Calculated properties

Ruddlesden–Popper K$_{2}$NiF$_{4}$ | r2SCAN | computed band gap 3.38 eV
YH$_{3}$ [Pm$\bar{3}$m] | HSE06 | computed band gap 3.72 eV; vs experiment: YH3 (P-3c1): band gap 2.45 eV
ZrNbO4 [P4/mmm], +2.4% uniaxial strain along [001] | PBEsol | computed band gap 0.00 eV
ordered In$_{0.6}$Al$_{0.4}$N [R3m], on the lattice of In3Ga2N5 | PBE | computed band gap 0.31 eV; vs experiment: In0.6Al0.4N (alloy, P63mc): optical gap 2.3 eV (film, 298 K, apparent gap, high residual carrier concentration, optical transmittance)
Fe$_{3}$CoNi$_{3}$ [Imm2] | PBEsol | computed band gap 0.00 eV
Li$_{2}$GeTeO$_{6}$ [R3], -1.5% biaxial strain in the (11-20) plane | PBE+D3(BJ) | computed band gap 1.84 eV; vs experiment: unstrained Li2GeTeO6 (R3): band gap 4.65 eV (powder, diffuse reflectance)
TiSnS4 [P-3m1], +0.8% biaxial strain in the (0001) plane | PBEsol0 | computed band gap 1.65 eV
ZrMoTeO8 [P3m1] | HSE06@PBE | computed band gap 4.94 eV